PBE run on RhRu3 (P-6m2) finished: formation energy = 0.0 eV/atom
PBEsol+U run on Sn2LaKO6 (P4/mmm) finished: lowest optical phonon at the zone centre (negative if imaginary) = 39.53 cm⁻¹
PBEsol run on α-gallium(III) oxide, +0.8% biaxial strain in the (0001) plane finished: lattice constant a = 5.046 Å, lattice constant c = 13.38 Å, density = 6.331 g/cm³, mean distance to the nearest neighbour = 1.940 Å, shortest distance from O to its first shell of neighbours = 1.940 Å, longest distance from O to its first shell of neighbours = 2.088 Å; vs experiment: unstrained Ga2O3 (R-3c): a = 4.983, c = 13.433 Å; unstrained Ga2O3 (α, R-3c): density 6.48 g/cm³ (293 K)
PET-OMat-S (machine-learned potential) run on anatase titania (I4_1/amd), -3% biaxial strain in the (110) plane finished: volume = 11 Å³/atom; vs experiment: unstrained TiO2 (I41/amd): volume 11.17 Å³/atom (diffraction)